BaCaTi2O6 in P4/mmm, no. 123 was studied in r2SCAN meta-GGA, where its D_calc equals 5.056 g/cm^3, its ⟨dNN⟩ equals 2.107 angstrom, its a-axis length equals 3.931 angstrom, its cell parameter along the c axis equals 7.847 angstrom and its mean bond length between the Ca site and its 12 nearest neighbours equals 2.728 angstrom. CoZnTe2 in P-3m1, no. 164 (+0.75% uniaxial deformation along [11-20]) was studied in AM05, where its cell volume per atom equals 19.6 A^3/atom. Within DFT (PBEsol), LaAgW2O8 in C2/m, no. 12 is found to have a heat of formation of -2.31 eV per atom. WRu3O8 in Cmmm, no. 65 was studied in SCAN (remark: doubtful: it includes the strain energy of another functional's geometry), where its heat of formation equals -1.49 eV per atom. Within PET-OMat-S (machine-learned potential), Hf2WSiO8 in I-4m2 is found to have a wavenumber of the lowest-lying optical phonon at the Brillouin zone centre (negative if imaginary) of -90.18 1/cm. Within DFT (PBE), BaCoGe2 in Pnma is found to have a largest local magnetic moment (spin contribution) of 0.000 μ_B. Within DFT (PBE), TaWN2 in Imm2 is found to have a calculated bandgap of 0.00 eV. Rb in Im-3m was studied in PBE+D4, where its cell volume per atom equals 86.6 A^3/atom. In the lab, Rb (Im-3m) shows a volume of 87.10 Å³/atom (5 K, diffraction). Within GW (G₀W₀@PBE), MoSeTe in P-6m2, no. 187 is found to have a calculated bandgap of 0.97 eV. Within DFT (PBEsol), FeB-type TiSi in Pnma (at 5 GPa) is found to have a density of electronic states g(E) within roughly 0.2 eV on either side of the Fermi level of 0.285 states/eV per atom. Within PBEsol+D3, ordered Ga0.75Al0.25N in P3m1, no. 156 (+1.6% uniaxial deformation along [0001]) is found to have a cell volume per atom of 11.2 A^3/atom. Within DFT (PBEsol), TiVO4 in I-4m2, no. 119 (+2.4% uniaxial deformation along [001]) is found to have a calculated bandgap of 0.00 eV. In4GaScN6 in Cm (on the lattice of In4GaAlN6) was studied in DFT (PBEsol), where its directional harmonic mean hole mass ⟨1/mh*⟩⁻¹ equals 0.445 m_0. GaAlNP in P3m1, no. 156 was studied in PET-OMAD-S (machine-learned potential) (remark: without LO-TO splitting), where its top zone-centre optical mode equals 656 1/cm. Within r2SCAN meta-GGA, PtAgRhAl in Pmmm, no. 47 is found to have a density of electronic states g(E) within roughly 0.2 eV on either side of the Fermi level of 0.699 states/eV per atom and a Fermi velocity averaged over the Fermi surface of 3.774 10⁵ m/s. HfTaGe2Si2 in C2, no. 5 was studied in DFT (PBE), where its mean bond length between the Ta site and its 10 nearest neighbours equals 2.815 angstrom. trigonal Se in P3_121, no. 152 was studied in r2SCAN meta-GGA, where its calculated lowest direct bandgap equals 1.282 eV. Experimentally, it has a smallest direct gap of 1.95 eV (at an unstated temperature). Ba2SbI in P4/mmm, no. 123 (under biaxial strain of +2.4% in the (001) plane, other dimensions fixed) was studied in revPBE+D3(BJ), where its strain-induced change in total energy equals 9.206 meV atom⁻¹ and its average in-plane stress (tensile positive) equals 1.367 GPa. Within r2SCAN meta-GGA, a nanosheet of CdGeI6 is found to have a calculated bandgap of 0.69 eV. Within DFT-LDA, ordered Zr0.25Ti0.75Si in Pmm2, no. 25 (remark: doubtful: it relaxed to a cell whose proportions differ from the given one's by over 8%) is found to have a cell volume per atom of 14.7 A^3/atom. Within PET-OMat-S+D3(BJ) (machine-learned potential), Sn2SiGe7C10 in C2, no. 5 (+1.5% shear deformation between [100] and [001]) is found to have a strain-induced change in total energy of 1.669 meV atom⁻¹ and a σ_shear of 2.687 GPa. Within MACE-MPA-0+D3(BJ) (machine-learned potential), CdZn5S4Se2 in P3m1, no. 156 is found to have a heat of formation of -0.76 eV per atom. Within DFT (PBE), 6H-SiC (+1.8% shear deformation between [11-20] and [0001]) is found to have a ⟨dNN⟩ of 1.890 angstrom, a minimum first-shell distance around Si of 1.889 angstrom and a longest Si bond length in the first coordination shell of 1.903 angstrom. InGa4AlP6 in R3 (+2% biaxial strain in the (0001) plane) was studied in DFT (PBEsol), where its a-axis length equals 6.868 angstrom, its cell parameter along the c axis equals 19.06 angstrom, its D_calc equals 3.881 g/cm^3, its ⟨dNN⟩ equals 2.389 angstrom, its minimum first-shell distance around Ga equals 2.368 angstrom and its longest Ga bond length in the first coordination shell equals 2.425 angstrom.